As measured, CuInS2 (I-42d) has a bulk modulus of 75 GPa. When CuInS2 (Aem2) is calculated with MACE-MPA-0 (machine-learned potential), the bulk modulus K is 59 GPa.

When VNbFe4 (F-43m) is calculated with SevenNet-0 (machine-learned potential), the bulk modulus K is 149 GPa.

We ran PBEsol on MgCd2SSe2 (Cm) and found that its bulk modulus K is 53 GPa.

We ran SevenNet-l3i5 (machine-learned potential) on Pb2CdSnSe4 (R-3m) and found that its bulk modulus K is 52 GPa.

We ran MACE-MPA-0+D3(BJ) (machine-learned potential) on C4H20B4I2N2O6 (P-1) (at 3 GPa) and found that its bulk modulus K is 26 GPa.

When ordered SnCdSe1.5Te0.5 (C2/m) is calculated with PET-MAD-S 1.6+D3(BJ) (machine-learned potential), the bulk modulus K is 55 GPa.

When Ti6RhPd (Pm-3) (on the lattice of V6RhPd) is calculated with r²SCAN, the bulk modulus K is 274 GPa.

We ran SevenNet-l3i5 (machine-learned potential) on Ba5Pt2Sn (I4/mcm) and found that its bulk modulus K is 29 GPa.